Computed values

When unstrained LaCuO2 (3-layer polytype, R-3m) is measured, the highest zone-centre phonon is 652 cm⁻¹ (powder, Raman). hybrid DFT (HSE06) predicts that delafossite LaCuO2 ((0001) biaxial strain, ε = +2.4%) (remark: without LO-TO splitting) has a highest zone-center phonon of 639 cm⁻¹.
DFT (r2SCAN) predicts that HfSn2O6 (space group No. 162) (-1.2% uniaxial strain parallel to [0001]) (remark: without LO-TO splitting) has a highest zone-center phonon of 729 cm⁻¹.